K6TiV2F18 in No. 164 by PBE+U => cell volume per atom 18 Å3/atom
CO2 in Pbcn by HSE06+D3 (remark: doubtful: two programs disagree under rVV10) => cell volume per atom 16 Å3/atom; vs expt.: CO2 (Pa-3): volume 14.82 Å³/atom (150 K, diffraction)
Hf6Al2PN in C2/m by DFT (PBEsol) => cell volume per atom 18 Å3/atom
Co2Ag2CuRh in No. 12 by hybrid DFT (HSE06) => calculated bandgap energy 0.0 eV
Ba2SOCl2 in No. 5, lattice parameters set to Ca2SOCl2 values by r2SCAN+D3(BJ) => electron effective mass m* 0.79 m₀
ludlockite PbFe4As10O22, under biaxial strain of -0.5% in the (001) plane by r2SCAN+rVV10 (remark: not the ground state; without LO-TO splitting) => highest optical phonon frequency at Γ 805 cm⁻¹
TaNbAu8Ag2 in No. 123, -1.5% uniaxial strain parallel to [001] by DFT (r2SCAN) => density of states within about 0.4 eV of the Fermi energy 0.454 states/eV per atom
Bi2O2Te in No. 139, +4.5% shear deformation between [100] and [001] by MACE-MPA-0 (machine-learned potential) => total energy per atom referenced to zero strain 3.040 meV per atom, shear stress σs 1.012 GPa